crystal & space group & case & functional & remark & result & experiment \\
\hline
K4ZnP2 & R-3m, #166 & - & mBJ & - & calculated largest gap near E$_{F}$ 2.582 eV; calculated occupied-unoccupied gap 2.582 eV & - \\
rhombohedral CoTiSb & R3m & under -2% of biaxial strain in the (111) plane (on the ordered crystal's own axes) & DFT (LDA) & - & calculated largest gap near E$_{F}$ 1.069 eV; calculated occupied-unoccupied gap 1.069 eV & - \\
orthorhombic TiPN$_{3}$ & Amm2 & neutral vacant nitrogen site ($\mathrm{Va_{N}}$) (next to 1 P), 30-atom cell & DFT-PBE & - & calculated largest gap near E$_{F}$ 0.794 eV; calculated occupied-unoccupied gap 0.000 eV & - \\
rhombohedral ZnMgO$_{2}$ & R-3m & neutral antisite magnesium on the zinc sublattice ($\mathrm{Mg_{Zn}}$), under +2.4% of biaxial strain in the (0001) plane ({111} on the underlying cubic axes), 28-atom cell & DFT-r2SCAN & - & calculated largest gap near E$_{F}$ 3.293 eV; calculated occupied-unoccupied gap 3.293 eV & ZnMgO2 (alloy, P63mc): band gap = 4.5 eV (film) \\
CdZnTe2 & P-4m2 & Ag substituting for Cd, 25% Ag & PBE+D3(BJ) & - & calculated largest gap near E$_{F}$ 0.853 eV; calculated occupied-unoccupied gap 0.000 eV & - \\
α-Cd$_{3}$TeO$_{6}$ & - & - & DFT-PBE & doubtful & calculated largest gap near E$_{F}$ 0.737 eV & - \\
monoclinic In$_{8}$P$_{3}$As$_{5}$ & P2 & substitutional tin impurity at the indium site ($\mathrm{Sn_{In}}$) (site 5 of 5), 6.25% Sn & LAK & - & calculated largest gap near E$_{F}$ 0.727 eV; calculated occupied-unoccupied gap 0.000 eV & - \\
orthorhombic Sn$_{2}$Ni$_{2}$TiHf & Pmn2$_{1}$ & substitutional bismuth impurity at the tin site ($\mathrm{Bi_{Sn}}$) (next to 4 Hf, 4 Ni and 2 Ti), 1 in 8 & RPBE & - & calculated largest gap near E$_{F}$ 0.401 eV; calculated occupied-unoccupied gap 0.000 eV & - \\
WMo3S2Se6 & Cm & neutral Mo vacancy (site 1 of 3), 24-atom cell & HSE06@PBE & - & calculated largest gap near E$_{F}$ 0.306 eV; calculated occupied-unoccupied gap 0.306 eV & - \\
monoclinic AlInCu$_{2}$O$_{4}$ & C2/m & neutral vacant indium site ($\mathrm{Va_{In}}$), under -0.5% of biaxial strain in the (001) plane (on the ordered crystal's own axes), 32-atom cell & DFT-HSE06 & - & calculated largest gap near E$_{F}$ 1.154 eV; calculated occupied-unoccupied gap 0.000 eV; net spin magnetization integrated over the cell 3 Bohr magnetons; largest single-site spin moment (m$_{max}$) 0.380 Bohr magnetons & - \\
ZrPI & - & neutral Zr-on-I antisite in a sheet, 36-atom cell & DFT-PBEsol & - & calculated largest gap near E$_{F}$ 0.677 eV; calculated occupied-unoccupied gap 0.117 eV & - \\
Sn$_{2}$S$_{3}$Se & - & two-dimensional crystal & HSE06@PBE & - & calculated largest gap near E$_{F}$ 1.702 eV; calculated occupied-unoccupied gap 1.702 eV & - \\
GeCrTe3 & - & sheet & DFT-HSE06 & - & calculated largest gap near E$_{F}$ 1.009 eV; calculated occupied-unoccupied gap 1.009 eV; largest single-site spin moment (m$_{max}$) 3.284 Bohr magnetons & - \\
orthorhombic In$_{3}$P$_{2}$As & Imm2 & - & DFT-PBE & - & calculated largest gap near E$_{F}$ 0.283 eV; calculated occupied-unoccupied gap 0.283 eV & - \\
hexagonal BN & P-6m2 & substitutional oxygen impurity at the nitrogen site ($\mathrm{O_{N}}$) (site 2 of 2), 1 in 18 & r2SCAN+rVV10 & - & calculated largest gap near E$_{F}$ 4.586 eV; calculated occupied-unoccupied gap 0.000 eV & undoped BN (P-6m2): optical gap = 6.04 eV (deep-UV cryogenic micro-photoluminescence of the exciton) \\
monoclinic Ge$_{2}$SiC$_{3}$ & Cm & substitutional antimony impurity at the germanium site ($\mathrm{Sb_{Ge}}$) (3-fold site), 1 in 12 & GFN1-xTB (tight binding) & - & calculated largest gap near E$_{F}$ 0.563 eV; calculated occupied-unoccupied gap 0.000 eV & - \\
cubic AgYCs$_{2}$Cl$_{6}$ & Fm-3m & substitutional copper impurity at the silver site ($\mathrm{Cu_{Ag}}$), 1 in 4 & DFT-PBEsol & - & calculated largest gap near E$_{F}$ 3.418 eV; calculated occupied-unoccupied gap 3.418 eV & - \\
InGa6AlN8 & Cm & - & rSCAN & - & calculated largest gap near E$_{F}$ 1.701 eV; calculated occupied-unoccupied gap 1.701 eV & - \\
monoclinic Ta$_{8}$Ag$_{2}$O$_{21}$ & C2/m & neutral vacant oxygen site ($\mathrm{Va_{O}}$) (site 1 of 8), 31-atom cell & HSE06@PBE & - & calculated largest gap near E$_{F}$ 2.104 eV; calculated occupied-unoccupied gap 2.104 eV & - \\
defect chalcopyrite Ga$_{2}$ZnTe$_{4}$ & - & - & PBE0@PBE & - & calculated largest gap near E$_{F}$ 2.473 eV; calculated occupied-unoccupied gap 2.473 eV & band gap = 1.35 eV (defect chalcopyrite, 298 K, structure assignment uncertain) \\
trigonal MoWS$_{2}$Te$_{2}$ & P3m1 & - & DFT-PBE & - & calculated largest gap near E$_{F}$ 0.521 eV; calculated occupied-unoccupied gap 0.521 eV & - \\
ScSbSeTe$_{2}$ & - & neutral antisite tellurium on the antimony sublattice ($\mathrm{Te_{Sb}}$) in a sheet, 35-atom cell & DFT-PBEsol & - & calculated largest gap near E$_{F}$ 0.400 eV; calculated occupied-unoccupied gap 0.110 eV & - \\
monoclinic Ti$_{2}$HfSiO$_{8}$ & Pm & substitutional fluorine impurity at the oxygen site ($\mathrm{F_{O}}$) (site 8 of 8), 6.25% F & WC & - & calculated largest gap near E$_{F}$ 1.913 eV; calculated occupied-unoccupied gap 0.000 eV & - \\
GeSiO4 & Cmmm & Ag substituting for Si, under -1.5% of biaxial strain in the (001) plane ({001} on the underlying tetragonal axes), 1 in 8 & DFT-PBEsol & - & calculated largest gap near E$_{F}$ 2.184 eV; calculated occupied-unoccupied gap 0.099 eV & - \\